Calculated properties

Formula; Symmetry; Case; Functional; Result; measured
baddeleyite-type TaNO; -; (001) surface plane, d_slab = 7.7 Å; PBEsol; theoretical energy gap 1.83 eV; bulk TaNO (P21/c): band gap 2.4 eV (powder, diffuse reflectance)
WMoSe4; C2/m, No. 12; 2D sheet, N = 3 layers; PBE+D3(BJ); conduction band minimum below the vacuum level 3.93 eV; -